How well do first-principles methods describe BaHgGeSe4 (Ama2)?

### Density
| source | value | notes |
|---|---|---|
| DFT-PBE | 5.47 g/cm³ | calculated |
| r2SCAN+rVV10 | 5.77 g/cm³ | calculated |
| DFT-r2SCAN | 5.609 g/cm³ | calculated |
| experiment | 5.812 g/cm³ | orthorhombic, 153 K, X-ray density |

### Volume
| source | value | notes |
|---|---|---|
| r2SCAN+rVV10 | 29.88 Å³/atom | calculated |
| DFT-r2SCAN | 30.73 Å³/atom | calculated |
| PET-MAD-S 1.6 (machine-learned potential) | 30.74 Å³/atom | calculated |
| DFT-PBE | 31.51 Å³/atom | calculated |
| experiment | 29.65 Å³/atom | 153 K, diffraction |

### Band gap
| source | value | notes |
|---|---|---|
| DFT-r2SCAN | 1.64 eV | calculated |
| DFT-HSE06 | 2.12 eV | calculated |
| LAK | 1.82 eV | calculated |
| DFT (LDA) | 1.24 eV | calculated |
| DFT-PBE | 1.35 eV | calculated |
| r2SCAN+rVV10 | 1.55 eV | calculated |
| HSE06@PBE | 2.22 eV | calculated |
| DFT-PBEsol | 1.27 eV | calculated |
| experiment | 2.49 eV | powder |